First-principles data

As measured, unstrained ZrO2 (tetragonal, P42/nmc) has a highest zone-centre phonon of 648 cm⁻¹ (powder, Raman spectroscopy). Calculations on zirconium oxide (No. 137) (biaxial ε∥ = +3.6%, (001) plane) with GGA-PBE (remark: without LO-TO splitting) yield a top zone-centre optical mode of 594 cm⁻¹.
Calculations on Ge3Si7 (R3m) (+1.6% biaxial strain in the (010) plane) with GGA-PBE yield a volume per atom of 22 Å³/atom.
Calculations on cubic strontium hafnium oxide with CHGNet 0.3.0 (machine-learned potential) yield a volume per atom of 14 Å³/atom.
Calculations on lonsdaleite germanium (biaxial ε∥ = +2.4%, (0001) plane) with PET-MAD-S 1.6 (machine-learned potential) yield a ΔE vs. the undeformed cell of 11.23 meV atom⁻¹ and a direction-averaged in-plane stress σip (positive for tension) of 3.113 GPa.
With GGA-PBEsol, we obtain for SnSi2O6 (No. 5) a volume per atom of 14 Å³/atom.
With GGA-PBEsol, we obtain for MnPdTe2 (No. 164) (ε_[0001] = -1.5%, uniaxial) a DOS near EF (about ±0.2 eV) of 0.542 states/eV per atom, an electron spin polarization in an energy window around EF of 8.83 %, a maximum local spin moment of 3.498 μ_B, a ΔE vs. the undeformed cell of 0.959 meV atom⁻¹ and a uniaxial stress (tension positive) of -0.988 GPa.
Calculations on 4H-carborundum (+3.6% biaxial strain parallel to (0001), zero out-of-plane strain) with GGA-PBE yield a ΔE vs. the undeformed cell of 45.32 meV atom⁻¹ and a direction-averaged in-plane stress σip (positive for tension) of 18.01 GPa.
Calculations on Cs2AgLaCl6 (No. 225) with GGA-PBE yield a volume per atom of 34 Å³/atom.
With MACE-MPA-0 (machine-learned potential), we obtain for LaGdCuO4 (No. 107) (biaxial ε∥ = +1.5%, (001) plane) a ΔE vs. the undeformed cell of 6.136 meV atom⁻¹ and a direction-averaged in-plane stress σip (positive for tension) of 4.690 GPa.
Calculations on WCrGe2Si2 (No. 38) (biaxial ε∥ = +2%, (100) plane) with GGA-PBE yield a longest W bond length in the first coordination shell of 2.812 angstrom and a strain perpendicular to the (100) plane of -0.736 %.
Calculations on ThPd (Pnma) (+1% biaxial strain in the (001) plane) with r²SCAN yield a longest Th bond length in the first coordination shell of 3.166 angstrom and a strain perpendicular to the (001) plane of -1.527 %.
With GGA-PBEsol, we obtain for MnCoSb4 (No. 10) (ε_[100] = -2%, uniaxial) a volume per atom of 20 Å³/atom.
With GGA-PBEsol, we obtain for TlAsSi2N4 (No. 82) (at 4 gigapascals) a DOS near EF (about ±0.2 eV) of 0.442 states/eV per atom.
Calculations on Cd5HgSe3Te3 (No. 8) ([100] axis strained by +1%, remaining dimensions unchanged) with Stillinger-Weber (force field) yield a ΔE vs. the undeformed cell of 0.756 meV atom⁻¹ and a uniaxial stress (tension positive) of 0.785 GPa.
Measurements on ZnIn2Te4 (I-4) find a density of 5.83 g/cm³ (defect chalcopyrite) and a = 6.122, c = 12.24 Å (defect chalcopyrite, 298 K). With LDA, we obtain for defect chalcopyrite zinc indium telluride a crystallographic density Dx of 6.111 g/cm³, an average distance from each atom to its closest neighbor of 2.656 angstrom, a lattice parameter along the a axis of 6.011 angstrom, a length of lattice vector c of 12.11 angstrom and an average Zn-site bond length (4 nearest neighbors) of 2.609 angstrom.
Calculations on Zn2SSe (P3m1) (+1.5% biaxial strain in the (0001) plane, other dimensions held) with Stillinger-Weber (force field) yield a ΔE vs. the undeformed cell of 5.287 meV atom⁻¹ and a direction-averaged in-plane stress σip (positive for tension) of 2.561 GPa.
Calculations on a nanosheet of WMoS4 (strained -1.5% along both in-plane axes) with HSE yield a calculated smallest valence-to-conduction band gap at the same k-point of 2.399 eV.
As measured, unstrained TaSe2 (P63/mmc) has a volume of 21.58 Å³/atom (diffraction). With LDA, we obtain for 1T-tantalum(IV) selenide (biaxial ε∥ = -1%, (0001) plane) a volume per atom of 20 Å³/atom.
With GGA-PBE, we obtain for MgZnO2 (No. 156) (ε_[11-20] = -2.25%, uniaxial) a lattice parameter along the a axis of 3.300 angstrom, a length of lattice vector c of 15.76 angstrom, a crystallographic density Dx of 4.143 g/cm³, an average distance from each atom to its closest neighbor of 1.990 angstrom, a shortest bond length from Mg to its first coordination sphere of 1.975 angstrom and a longest Mg bond length in the first coordination shell of 1.999 angstrom.
With GGA-PBEsol, we obtain for CaAl2HfO6 (No. 44) (ε_[100] = +1.2%, uniaxial) an effective mass of electrons of 1.08 m0.
With LDA, we obtain for ZrTiN2 (No. 187) (biaxial ε∥ = -1.5%, (0001) plane) a volume per atom of 10 Å³/atom.
Calculations on CsSnI2Br (No. 123) (biaxial ε∥ = +2.4%, (001) plane) with r²SCAN yield a direction-averaged in-plane stress σip (positive for tension) of 0.959 GPa.
With r²SCAN, we obtain for wurtzite InSb (P63mc) (started as wurtzite) a total energy with respect to the NaCl-type structure of -187.1 meV atom⁻¹.
With optB88-vdW, we obtain for WMoSe4 (No. 187) (remark: without LO-TO splitting) a top zone-centre optical mode of 334 cm⁻¹.